[r²SCAN] Mg3HgS4 [Cmmm]: cell parameter a = 7.487 Å, unit-cell parameter b = 10.64 Å, lattice parameter c = 3.750 Å
[r²SCAN+rVV10] rhombohedral SnSbAs2 [R3m], Bi replacing Sn (BiSn), doped with 14.3% bismuth: cell parameter a = 3.944 Å, lattice parameter c = 23.49 Å, ⟨d_NN⟩ (dopant site, 3-fold coordination) = 2.743 Å, volumetric strain based on volume per atom = 3.435 %
[r²SCAN] orthorhombic AgCu2PS4 [Pmn2_1]: cell parameter a = 7.632 Å, unit-cell parameter b = 6.268 Å, lattice parameter c = 6.176 Å; vs observed: a = 7.632, b = 6.292, c = 6.176 Å (single crystal, 293 K, single-crystal X-ray diffraction, on the paper's own axes)
[r²SCAN] orthorhombic VCu2 [Immm]: cell parameter a = 2.455 Å, unit-cell parameter b = 3.879 Å, lattice parameter c = 7.564 Å, D_calc = 8.209 g/cm^3, average nearest-neighbour interatomic distance = 2.455 Å, average nearest-neighbor distance around V (CN = 12) = 2.577 Å
[r²SCAN] tetragonal SrZn2GeSi [I4mm]: cell parameter a = 4.364 Å, lattice parameter c = 10.29 Å
[r²SCAN] hR24-tungsten triboride: cell parameter a = 5.197 Å, lattice parameter c = 9.377 Å
[r²SCAN] L10 MnPd [P4/mmm], Bi substituting for Mn, 1 in 16: cell parameter a = 2.892 Å, lattice parameter c = 3.633 Å, ⟨d_NN⟩ (dopant site, 12-fold coordination) = 2.863 Å, volumetric strain based on volume per atom = 2.073 %
[HSE06] orthorhombic MgSe (magnesium selenide) [Pmmn], Ca replacing Mg (CaMg) (site 2 of 2), 1-in-24 replacement: cell parameter a = 4.245 Å, unit-cell parameter b = 13.07 Å, lattice parameter c = 6.216 Å, ⟨d_NN⟩ (dopant site, 4-fold coordination) = 2.808 Å, volumetric strain based on volume per atom = 1.156 %
[HSE06] monoclinic Zn6S5Se [Cm]: cell parameter a = 6.700 Å, unit-cell parameter b = 3.868 Å, lattice parameter c = 19.09 Å
[r²SCAN] Y4Zn3Al [R-3m]: cell parameter a = 5.059 Å, lattice parameter c = 24.80 Å, D_calc = 5.244 g/cm^3, average nearest-neighbour interatomic distance = 3.075 Å, min. internuclear distance = 3.057 Å
[r²SCAN] orthorhombic NbW6Mo [Cmmm], Ta replacing Nb (TaNb), 1-in-4 replacement: cell parameter a = 6.356 Å, unit-cell parameter b = 9.001 Å, lattice parameter c = 4.499 Å, ⟨d_NN⟩ (dopant site, 8-fold coordination) = 2.761 Å, volumetric strain based on volume per atom = 0.002 %
[r²SCAN] Cu2C3S3 [P-1], Be substituting for S (site 1 of 3), 1 in 12: cell parameter a = 3.807 Å, unit-cell parameter b = 8.588 Å, lattice parameter c = 8.272 Å, mean dopant–nearest-neighbour distance = 1.676 Å, volumetric strain based on volume per atom = -0.243 %
[HSE06] tetragonal BaTiO3 [P4mm], S substituting for O (next to 1 Ti), 4.17% S: cell parameter a = 3.950 Å, lattice parameter c = 4.307 Å, mean dopant–nearest-neighbour distance = 2.326 Å, volumetric strain based on volume per atom = 4.537 %
[r²SCAN] monoclinic Ru2O5 [C2/c], F replacing O (FO) (site 2 of 3), 1-in-20 replacement: cell parameter a = 12.20 Å, unit-cell parameter b = 4.694 Å, lattice parameter c = 5.265 Å, ⟨d_NN⟩ (dopant site, 2-fold coordination) = 2.009 Å, volumetric strain based on volume per atom = 0.420 %
[PBEsol] rhombohedral Ba2SrRuO6 [R-3], S replacing O (SO), 1-in-18 replacement (remark: not the ground state): cell parameter a = 6.028 Å, lattice parameter c = 14.75 Å, mean dopant–nearest-neighbour distance = 2.381 Å, volumetric strain based on volume per atom = 3.619 %
[r²SCAN] Sr5Au2Ag [Fmmm], Ni substituting for Au, 1 in 8: cell parameter a = 11.85 Å, unit-cell parameter b = 11.73 Å, lattice parameter c = 15.70 Å, ⟨d_NN⟩ (dopant site, 9-fold coordination) = 3.201 Å, volumetric strain based on volume per atom = -0.840 %
[r²SCAN+D3(BJ)] monoclinic ordered SnSe1.5Te0.5 [Pm]: cell parameter a = 6.362 Å, unit-cell parameter b = 3.908 Å, lattice parameter c = 6.743 Å
[r²SCAN] stannite-type Cu2ZnSiTe4, Nb replacing Zn (NbZn), 1-in-4 replacement: cell parameter a = 6.015 Å, lattice parameter c = 11.89 Å, ⟨d_NN⟩ (dopant site, 4-fold coordination) = 2.710 Å, volumetric strain based on volume per atom = 1.178 %
[r²SCAN] orthorhombic CaAuIn [Pnma]: cell parameter a = 7.371 Å, unit-cell parameter b = 4.600 Å, lattice parameter c = 8.445 Å, D_calc = 8.162 g/cm^3, average nearest-neighbour interatomic distance = 2.911 Å, min. internuclear distance = 2.797 Å; vs observed: a = 7.382, b = 4.594, c = 8.394 Å (diffraction, on the paper's own axes)
[PBEsol] orthorhombic Ba2Pd3Ga4Sn [C222], Sr replacing Ba (SrBa), 1-in-6 replacement: cell parameter a = 6.214 Å, unit-cell parameter b = 6.338 Å, lattice parameter c = 10.83 Å, ⟨d_NN⟩ (dopant site, 17-fold coordination) = 3.471 Å, volumetric strain based on volume per atom = -1.042 %
[r²SCAN] γ-tungsten trioxide: cell parameter a = 7.627 Å, unit-cell parameter b = 7.398 Å, lattice parameter c = 10.70 Å, conventional unit-cell parameter β = 134.4 deg; vs observed: a = 7.297, b = 7.528, c = 7.68 Å (monoclinic, powder, P21/n setting, XRD Rietveld refinement, on the paper's own axes)
[PBEsol] tetragonal ScZr2Al [P4/mmm]: cell parameter a = 4.325 Å, lattice parameter c = 4.333 Å
[PBEsol] tetragonal AuPb3 [I-42m]: cell parameter a = 11.98 Å, lattice parameter c = 5.916 Å, D_calc = 12.81 g/cm^3, average nearest-neighbour interatomic distance = 3.002 Å, min. internuclear distance = 2.989 Å; vs observed: a = 11.959, c = 5.877 Å (diffraction), density 12.8 g/cm³ (tetragonal)
[HSE06] monoclinic LuTaO4 (lutetium tantalate) [C2/m], N replacing O (NO) (next to 1 Lu and 2 Ta), 1-in-24 replacement: cell parameter a = 13.42 Å, unit-cell parameter b = 3.945 Å, lattice parameter c = 7.036 Å, ⟨d_NN⟩ (dopant site, 3-fold coordination) = 2.163 Å, volumetric strain based on volume per atom = 0.668 %
[r²SCAN] β-tellurium trioxide, Ge replacing O (GeO), 1-in-24 replacement: cell parameter a = 5.133 Å, lattice parameter c = 13.37 Å, ⟨d_NN⟩ (dopant site, 2-fold coordination) = 2.026 Å, volumetric strain based on volume per atom = 9.475 %
[PBEsol] beta-MgMoO4 [C2/m]: cell parameter a = 10.28 Å, unit-cell parameter b = 9.274 Å, lattice parameter c = 7.046 Å, conventional unit-cell parameter β = 107.2 deg
[r²SCAN] monoclinic ordered In0.625Ga0.375P [Cm]: cell parameter a = 13.41 Å, unit-cell parameter b = 4.048 Å, lattice parameter c = 14.12 Å
[r²SCAN] CaAuAl2 [Cmcm], Zn substituting for Al, 1 in 16: cell parameter a = 4.345 Å, unit-cell parameter b = 10.41 Å, lattice parameter c = 7.096 Å, ⟨d_NN⟩ (dopant site, 12-fold coordination) = 3.051 Å, volumetric strain based on volume per atom = -0.109 %
[r²SCAN] monoclinic Y2CoPdC [C2/m]: cell parameter a = 7.021 Å, unit-cell parameter b = 7.022 Å, lattice parameter c = 3.574 Å, D_calc = 6.694 g/cm^3, average nearest-neighbour interatomic distance = 2.319 Å, average nearest-neighbor distance around Pd (CN = 8) = 3.059 Å
[r²SCAN] kesterite Cu2ZnSnSe4 [I-4], Te substituting for Sn, 1 in 4: cell parameter a = 5.728 Å, lattice parameter c = 11.39 Å, ⟨d_NN⟩ (dopant site, 4-fold coordination) = 2.745 Å, volumetric strain based on volume per atom = 1.106 %
[r²SCAN] Co4InAl3 [Pmmm]: cell parameter a = 2.898 Å, unit-cell parameter b = 4.107 Å, lattice parameter c = 8.191 Å, D_calc = 7.348 g/cm^3, average nearest-neighbour interatomic distance = 2.454 Å, average nearest-neighbor distance around In (CN = 8) = 2.560 Å
[r²SCAN] At (astatine), substitutional Se (SeAt) in a sheet, 1-in-32 replacement (remark: doubtful: the cells may differ in a second way, such as a distortion that only some of them made, so their differences needn't come from the stated change): cell parameter a = 4.675 Å, unit-cell parameter b = 10.31 Å, ⟨d_NN⟩ (dopant site, 4-fold coordination) = 3.271 Å, relative change in area per atom = 3.197 %